Calculated properties

Q: What does r2SCANh give for K2WO4 (C2/m) (at 9 GPa)?
A: The theoretical smallest direct gap is 5.996 eV.

Task: estimate the HSE06 hybrid DFT result for GeS3SeSn (P3m1) (-3% (0001) biaxial strain) (remark: doubtful: the step to a band edge, which was taken from another method's bands, may not hold here).
Answer: theoretical smallest direct gap 1.249 eV

Task: estimate the DFT-LDA result for CGeLi4O6 (C2).
Answer: theoretical smallest direct gap 4.334 eV

Q: What does DFT (PBE) give for Cd3HgTe4 (P-43m)?
A: The theoretical smallest direct gap is 0.361 eV.
When Cd0.75Hg0.25Te (alloy, F-43m) is measured, the optical gap is 1.03 eV (film, electrodeposited, annealed at 300 C, optical absorption).

Q: What does HSE06+SOC give for InN2Sc (R-3m) (+3% (11-20) biaxial strain)?
A: The theoretical smallest direct gap is 3.147 eV.

Task: estimate the HSE06 hybrid DFT result for AsLi3O4 (I4/mmm).
Answer: theoretical smallest direct gap 3.724 eV

Task: estimate the PBE0 result for LiBr (F-43m).
Answer: theoretical smallest direct gap 6.936 eV
In the lab, LiBr (Fm-3m) shows a band gap of 7.6 eV.

Task: estimate the GW (G₀W₀@PBE) result for AlN2Sc (P4/mmm) (+2% biaxial strain in (110), no Poisson relaxation).
Answer: theoretical smallest direct gap 1.769 eV

Task: estimate the DFT-LDA result for CuScBr4 (C2/m).
Answer: theoretical smallest direct gap 0.358 eV

Q: What does GW (G₀W₀@PBE) give for O2Ti (P4_2/nmc)?
A: The theoretical smallest direct gap is 3.868 eV.
As measured, O2Ti (anatase, I41/amd) has a smallest direct gap of 3.5 eV.

Q: What does HSE06@PBE give for Ge4S2SeTe (Pm)?
A: The theoretical smallest direct gap is 1.143 eV.

Task: estimate the GW (G₀W₀@LDA) result for ZrPtS4 (P2/m) (+2.25% shear strain between [010] and [001]).
Answer: theoretical smallest direct gap 1.425 eV